MnS in Cmc2<sub>1</sub>, +4.5% [100]/[010] shear strain by GGA-PBE => net magnetization 0.0 μB per atom
NbS<sub>8</sub>W<sub>3</sub>, sheet by GGA-PBEsol => electronic density of states near the Fermi level (within about 0.2 eV) 0.307 states/eV per atom
rhombohedral Cr<sub>2</sub>Se<sub>3</sub> by WC => net magnetization 1.2 μB per atom
CoCu<sub>2</sub>NiTi<sub>4</sub> in P4mm, biaxially strained by +2.4% in the (110) plane by SevenNet-l3i5 (machine-learned potential) => strain energy 14.14 meV atom⁻¹, ⟨σ<sub>∥</sub>⟩ (tension positive) 6.392 GPa
SSe<sub>4</sub>Sn<sub>2</sub>Zn<sub>3</sub> in Cm by GGA-PBEsol => electronic density of states near the Fermi level (within about 0.2 eV) 0.150 states/eV per atom
CdSSeZn in P3m1, at p = 4 GPa by Stillinger-Weber (force field) => lowest zone-center optical phonon frequency (negative if imaginary) 95.12 cm^-1
BrRb in Pm-3m by DFT-LDA => lattice constant a 3.964 Å, ρ<sub>calc</sub> 4.407 g/cm3, average nearest-neighbor distance 3.433 Å, distance from bromine to the closest atom in its first coordination shell 3.433 Å, maximum first-shell bond length around bromine 3.433 Å; vs experiment: BrRb (phase not stated): density 3.424 g/cm³ (single crystal, 80 K)
BiFTe in P6<sub>3</sub>mc by PBE+D3(BJ) => elastic stiffness coefficient c<sub>13</sub> 21.56 GPa, elastic stiffness coefficient c<sub>33</sub> 38.52 GPa, elastic stiffness coefficient c<sub>44</sub> 2.74 GPa, Poisson's ratio ν<sub>H</sub> in the Hill approximation 0.376
MoSSe<sub>7</sub>W<sub>3</sub> in P3m1, +2% equibiaxial strain in (0001), other strain components zero by r2SCAN+rVV10 => computed bandgap 0.7 eV
Hf<sub>5</sub>N<sub>8</sub>Si in F-43m by GGA-PBE => V/N 13 Å^3/atom
GaSe in Fm-3m by rVV10 (remark: doubtful: it includes the strain energy of another functional's geometry) => E<sub>f</sub> -0.4 eV/atom; vs experiment: GaSe (P-6m2): formation enthalpy -159 kJ/mol (298 K)
Ga2Al2PN3 in Amm2, Amm2 order by MACE-MPA-0 (machine-learned potential) => E<sub>f</sub> -0.7 eV/atom